Calculated properties

PBE run on In2GaAlO6 in R3 finished: hole mass (harmonic mean over directions) = 1.759 m_e
r2SCAN run on zircon-type YAsO4 finished: lattice constant a = 7.071 Å, lattice constant c = 6.316 Å, density = 4.792 g/cm³, mean distance to the nearest neighbour = 1.796 Å [lab value: a = 7.039, c = 6.272 Å (chernovite, single crystal), density 4.87 g/cm³ (chernovite)]
PBE run on CuAu-ordered Ga2SbAs in P-4m2, (001) in-plane biaxial strain of +1%, no out-of-plane cell relaxation finished: lowest optical phonon at the zone centre (negative if imaginary) = 62.75 cm⁻¹
PBE run on Ti2Sn3O10 in P4_2/mnm finished: mean electron mass = 0.88 electron masses
r2SCAN run on GeS in F-43m finished: volume = 27.6 Å³ per atom [lab value: GeS (Pnma): volume 20.48 Å³/atom (diffraction)]
PBE run on LaYV2O6 in P4/mmm (remark: not the ground state; doubtful) finished: spin polarisation near the Fermi level = 52.42 %, largest spin moment on one atom = 0.859 μB
PBEsol run on InGa3C3 in P-6m2 (remark: doubtful) finished: volume = 13.9 Å³ per atom
LDA run on K2AgLuCl6 in Fm-3m finished: calculated band gap = 3.20 eV
r2SCAN run on zinc-blende GaP in F-43m, uniaxial strain ∥ [110]: +2% finished: volume = 20.4 Å³ per atom [lab value: unstrained GaP (F-43m): volume 20.24 Å³/atom (diffraction)]
HSE06 run on CdZnSeTe in P3m1, -0.5% biaxial strain parallel to (0001) finished: calculated band gap = 0.44 eV
PBEsol run on Al6N5P in P3m1, -2% biaxial strain parallel to (0001) finished: volume = 11.5 Å³ per atom
PBEsol run on ZrSiC2 in P6_3mc finished: density = 4.540 g/cm³, mean distance to the nearest neighbour = 1.970 Å, lattice constant a = 3.284 Å, lattice constant c = 11.23 Å, mean distance from the Zr site to its 4 nearest neighbours = 2.141 Å
PBE run on Ti2NbVO8 in C2/m finished: net moment = 0.17 μB per atom
PBE run on Cs2CuAsCl6 in Fm-3m finished: density = 3.787 g/cm³, mean distance to the nearest neighbour = 2.779 Å, lattice constant a = 10.27 Å, mean distance from the Cl site to its 2 nearest neighbours = 2.567 Å
PBE+D3(BJ) run on Bi3SbTe6 in R3m, (0001) in-plane biaxial strain of -2.4%, no out-of-plane cell relaxation finished: mean distance to the nearest neighbour = 3.052 Å, shortest distance from Te to its first shell of neighbours = 2.986 Å, longest distance from Te to its first shell of neighbours = 3.200 Å
PBE run on thortveitite (Sc2Si2O7) in C2/m finished: lattice constant a = 6.558 Å, lattice constant b = 8.590 Å, lattice constant c = 4.737 Å, density = 3.295 g/cm³, mean distance to the nearest neighbour = 1.724 Å, β of the conventional cell = 102.9 ° [lab value: a = 6.503, b = 8.498, c = 4.682 Å (structure refinement, on the paper's own axes), density 3.3 g/cm³ (thortveitite)]
r2SCAN+rVV10 run on TiNbCu4Al2 in Pmm2 finished: density of states within about 0.2 eV of the Fermi level = 0.671 states/eV per atom
PBE run on Ba2ZrVS6 in P-3m1, at the lattice parameters of Sr2ZrVS6 finished: mean distance to the nearest neighbour = 2.602 Å, mean distance from the Ba site to its 9 nearest neighbours = 3.344 Å
PBE run on wurtzite InP in P6_3mc, pressure: 0.5 GPa finished: volume = 26.2 Å³ per atom [lab value: InP (F-43m) at ambient pressure: volume 25.41 Å³/atom (diffraction)]
PBEsol run on SmNiFeSn2 in I-4m2, pressure: 4 GPa finished: density of states within about 0.2 eV of the Fermi level = 2.561 states/eV per atom, spin polarisation near the Fermi level = 61.26 %, largest spin moment on one atom = 5.423 μB
PBE run on Pt2Al3 in P-3m1, -2.4% biaxial strain in the (0001) plane finished: density of states within about 0.2 eV of the Fermi level = 0.167 states/eV per atom, energy relative to the unstrained cell = 16.59 meV/atom, mean in-plane stress, positive in tension = -7.042 GPa
r2SCAN run on Ba2ZrTiO6 in Pmm2, +1.5% uniaxial strain along [001], other dimensions held (remark: doubtful) finished: hole mass (harmonic mean over directions) = 1.367 m_e
PBE run on Nb3W3C5 in Cm, +1.6% biaxial strain in the (001) plane, other dimensions held finished: density of states within about 0.4 eV of the Fermi level = 0.416 states/eV per atom, energy relative to the unstrained cell = 9.424 meV/atom, mean in-plane stress, positive in tension = 8.570 GPa
PBE+D3(BJ) run on Ba2OS in R-3m, +2% biaxial strain parallel to (0001) finished: calculated band gap = 2.15 eV